formula; symmetry; case; measured; method; result
Ni3ZnC; Pm-3m; -; -; DFT (PBEsol); formation enthalpy -0.09 eV atom⁻¹
Li3NbO4; #13; -; -; r2SCAN+rVV10; formation enthalpy -2.66 eV atom⁻¹
Li2BaCaH6; P4/mmm; -; -; r2SCAN meta-GGA; ΔE vs. competing phases 34 meV atom⁻¹
Li3AgTe2; #63; -; -; r2SCAN meta-GGA; total magnetic moment per atom 0.00 μB/atom
BeRh2O4; #227; -; -; r2SCAN meta-GGA; incompressibility 220 GPa
Ge2SiO6; #5; neutral oxygen vacancy defect; -; r2SCAN meta-GGA; change in net magnetic moment per vacancy 0.00 μ_B
TlBiCl6; #12; -; -; vdW-DF3-opt2; formation enthalpy -0.95 eV atom⁻¹
CsInZr2O6; #12; (010) facet; -; r2SCAN+rVV10; surface energy per unit area 0.38 J/m²
K2SiTeO6; R3; -; -; r2SCAN meta-GGA; formation enthalpy -1.93 eV atom⁻¹
KBiIr2O6; #148; -; -; r2SCAN meta-GGA; formation enthalpy -1.10 eV atom⁻¹
Pd/P/3-layer Si/GaP(110); -; -; -; DFT (PBEsol); log10 of the midgap density of states 13.51 per eV and cm²
Ba2ZrS4; I4/mmm; -; -; r2SCAN meta-GGA; "D_calc 4.18 g/cc; ΔE vs. competing phases -3 meV atom⁻¹; cohesion energy 5.31 eV atom⁻¹"
PoOBr2; #11; -; -; r2SCAN meta-GGA; r2SCAN electronic dielectric constant 4.98
β-LiErO2; -; -; volume = 12.66 Å³/atom (diffraction); r2SCAN meta-GGA; average volume per atom 12.5 Å^3/atom
GaOCl; #129; -; -; HSE06+D3; average volume per atom 15.0 Å^3/atom
SrHf2Pd2; #139; (001) facet; -; r2SCAN meta-GGA; surface energy per unit area 0.61 J/m²